DFT results

compound & space group & case & functional & remark & atomic volume [Å³ per atom] & experiment \\
\hline
SnSiO4 & Cc, #9 & uniaxially strained by +1.2% along [010] & rigid-ion Morse (force field) & doubtful: it relaxed to a cell whose proportions differ from the given one's by over 8% & 16.6 & - \\
MnFe2Pt4Ni5 & Pmmm, #47 & uniaxially strained by +2% along [100] & DFT (PBEsol) & - & 12.5 & - \\
GaAl2As2P & P3m1 & - & PET-OMAD-S (machine-learned potential) & - & 22.0 & - \\
AgLiS & Cmcm, #63 & - & PET-OMat-S (machine-learned potential) & doubtful: it relaxed to a cell whose proportions differ from the given one's by over 8% & 20.2 & - \\
InAl3N3As & P3m1, #156 & +2% (0001) biaxial strain & PET-MAD-S 1.6 (machine-learned potential) & - & 14.5 & - \\
orthorhombic NiGe & - & - & DFT (PBE) & - & 13.7 & volume = 13.40 Å³/atom (diffraction) \\
In2PN & R3m & at 1 GPa & DFT (PBE) & - & 20.7 & - \\
HfTe2 & Pa-3, #205 & - & rev-vdW-DF2 & - & 29.5 & - \\
NiAs-type MoN & P63/mmc, #194 & - & PET-MAD-S 1.6 (machine-learned potential) & - & 10.0 & MoN (P63mc): volume = 10.01 Å³/atom (diffraction) \\
Sc3Ga2N5 & R-3m, #166 & - & MACE-MPA-0 (machine-learned potential) & - & 10.8 & - \\
PtFeNi6 & Fm-3m, #225 & +0.75% (001) biaxial strain & DFT (PBEsol) & - & 11.3 & - \\
MgSn2O3 & P3m1, #156 & - & PET-OMat-S (machine-learned potential) & doubtful: it relaxed to a cell whose proportions differ from the given one's by over 8% & 18.3 & - \\
In2GaAlS6 & P-6m2 & at 1 GPa & PET-OMAD-S (machine-learned potential) & - & 20.4 & - \\
C & R-3m, #166 & - & r2SCAN+rVV10 & - & 8.9 & C (Fd-3m): volume = 5.67 Å³/atom (303 K, diffraction) \\
Ta2O5 & Pmmn, #59 & -1% (100) biaxial strain & DFT (PBE) & - & 14.0 & unstrained Ta2O5 (Pmmm): volume = 12.73 Å³/atom (diffraction) \\
BaAl2ZrO6 & R32, #155 & - & PET-OMAD-S (machine-learned potential) & - & 10.8 & - \\
In3PAs2 & Pmm2, #25 & - & DFT (r2SCAN) & - & 27.5 & - \\
TiW3 & C2/m, #12 & uniaxially strained by -2% along [010] & PET-OMat-S (machine-learned potential) & - & 16.0 & - \\
W4Mo3 & Fmm2, #42 & uniaxially strained by -2% along [010] & rSCAN & - & 15.7 & - \\
zinc-blende GaSb & F-43m & - & DFT (PBEsol) & - & 28.5 & - \\
Ti4ZrSe10 & P-3m1, #164 & - & PBE+D3(BJ) & - & 21.2 & - \\
HfZr3O8 & Pmmm & at 6 GPa & PET-MAD-S 1.6 (machine-learned potential) & - & 10.6 & - \\
Ba2PbAs2 & Cmc21 & - & DFT (LDA) & - & 32.2 & - \\
TiMoH & Cm, #8 & -2.4% (100) biaxial strain & MACE-MPA-0 (machine-learned potential) & - & 11.3 & - \\